Calculated properties

Calculations on SrLa2Al2SiO9 [I4/mmm] with hybrid DFT (HSE06) yield a calculated VBM–CBM gap of 5.38 eV.
With hybrid DFT (HSE06), we obtain for VCd2Cs3S6 [No. 15] a calculated VBM–CBM gap of 1.98 eV.
Calculations on Co2CN3 [No. 115] with DFT (r2SCAN) yield a calculated VBM–CBM gap of 0.00 eV.
Calculations on Lu2RuO5 [P21/c] with hybrid DFT (HSE06) yield a calculated VBM–CBM gap of 2.22 eV.
Calculations on WGd6O12 [No. 148] with hybrid DFT (HSE06) yield a calculated VBM–CBM gap of 4.40 eV.
With DFT (r2SCAN), we obtain for MnCe2N3 [No. 71] a calculated VBM–CBM gap of 0.00 eV.
With G0W0 with spin-orbit coupling, we obtain for rock salt PbSe a calculated VBM–CBM gap of 0.31 eV. Measurements on it find a band gap of 0.27 eV (approximate).
Calculations on VSb2Se7 [No. 2] with r2SCAN+rVV10 yield a calculated VBM–CBM gap of 0.32 eV.
With r2SCAN+rVV10, we obtain for GdIBr [No. 160] a calculated VBM–CBM gap of 0.56 eV.
Calculations on Nb2AlScTe6 [No. 164] with HSE06+D3 yield a calculated VBM–CBM gap of 0.54 eV.
With HSE06+D3, we obtain for Mg3SbAs [P3m1] a calculated VBM–CBM gap of 1.02 eV.
Calculations on V2Cr3Si [Cmmm] with DFT (r2SCAN) yield a calculated VBM–CBM gap of 0.00 eV.
Calculations on W9Se13S17 [No. 1] with G0W0 with spin-orbit coupling yield a calculated VBM–CBM gap of 2.10 eV.
With hybrid DFT (HSE06), we obtain for Zn3TeS2 [No. 144] a calculated VBM–CBM gap of 2.45 eV.
Calculations on Ta2SbO7 [No. 9] with r2SCAN+rVV10 yield a calculated VBM–CBM gap of 3.18 eV.
With hybrid DFT (HSE06), we obtain for α-PbO2-type MgF2 a calculated VBM–CBM gap of 9.66 eV. As measured, MgF2 (P42/mnm) has a band gap of 12.4 eV (reflectance).
With DFT (r2SCAN), we obtain for AlYO3 [No. 63] a calculated VBM–CBM gap of 3.54 eV.
With r2SCAN+rVV10, we obtain for Au2SrO4 [No. 88] a calculated VBM–CBM gap of 1.96 eV.
Calculations on Ge5Te3 [No. 160] with r2SCAN+rVV10 yield a calculated VBM–CBM gap of 0.00 eV.
Calculations on MoGa2O5 [No. 58] with DFT (r2SCAN) yield a calculated VBM–CBM gap of 0.46 eV.
With hybrid DFT (HSE06), we obtain for Hg2CdF6 [Cmce] a calculated VBM–CBM gap of 3.37 eV.
Calculations on SiTe3 [No. 145] (no spin) with r2SCAN+rVV10 yield a calculated VBM–CBM gap of 0.97 eV.
With r2SCAN+rVV10, we obtain for ReHgCl6 [No. 148] a calculated VBM–CBM gap of 0.92 eV.
With r2SCAN+rVV10, we obtain for CoAg2Ge2Te5 [No. 14] a calculated VBM–CBM gap of 0.00 eV.
Calculations on ordered Cs1.5Li0.5AgBi [No. 12] with hybrid DFT (HSE06) yield a calculated VBM–CBM gap of 1.47 eV.
Calculations on Al2Ga4Te3S3 [No. 8] with G0W0 with spin-orbit coupling yield a calculated VBM–CBM gap of 1.49 eV.
Calculations on SrGe4 [No. 164] with r2SCAN+rVV10 yield a calculated VBM–CBM gap of 0.00 eV.
With HSE06 with spin-orbit coupling, we obtain for PbLi3Te [No. 166] a calculated VBM–CBM gap of 0.11 eV.
With DFT (r2SCAN), we obtain for GaLiGe3 [No. 26] a calculated VBM–CBM gap of 0.00 eV.
Calculations on K6Hg3PbSn2 [Cmcm] with HSE06 with spin-orbit coupling yield a calculated VBM–CBM gap of 0.48 eV.
Calculations on GaZnCo2 [No. 139] with DFT (r2SCAN) yield a calculated VBM–CBM gap of 0.00 eV.
With DFT (r2SCAN), we obtain for Co2NiSi [I-4m2] a calculated VBM–CBM gap of 0.00 eV.